Q: What does PBEsol, at 300 K with vibrations give for TiNb2GeC2 [P63/mmc]?
A: The PBEsol volume at room temperature including vibrational effects is 12.71 Å³ per atom.

Task: estimate the PBEsol, at 300 K with vibrations result for ErYbMg2 [P4/mmm, No. 123].
Answer: PBEsol volume at room temperature including vibrational effects 27.06 Å³ per atom

Q: What does PBEsol, at 300 K with vibrations give for Lu2NiBeB8 [Amm2, No. 38]?
A: The PBEsol volume at room temperature including vibrational effects is 9.03 Å³ per atom.

Q: What does PBEsol, at 300 K with vibrations give for half-Heusler ZrRhBi?
A: The PBEsol volume at room temperature including vibrational effects is 21.61 Å³ per atom.

Q: What does PBEsol, at 300 K with vibrations give for BeB2C2 [Pbcm, No. 57]?
A: The PBEsol volume at room temperature including vibrational effects is 7.82 Å³ per atom.

Q: What does PBEsol, at 300 K with vibrations give for CrB-type NbB?
A: The PBEsol volume at room temperature including vibrational effects is 11.31 Å³ per atom.
Experimentally, it has a volume of 11.39 Å³/atom (diffraction).

Q: What does PBEsol, at 300 K with vibrations give for NaAu2Si2 [I4/mmm]?
A: The PBEsol volume at room temperature including vibrational effects is 18.83 Å³ per atom.

Q: What does PBEsol, at 300 K with vibrations give for zircon ThGeO4?
A: The PBEsol volume at room temperature including vibrational effects is 14.33 Å³ per atom.
In the lab, ThGeO4 (I41/amd) shows a volume of 14.24 Å³/atom (diffraction).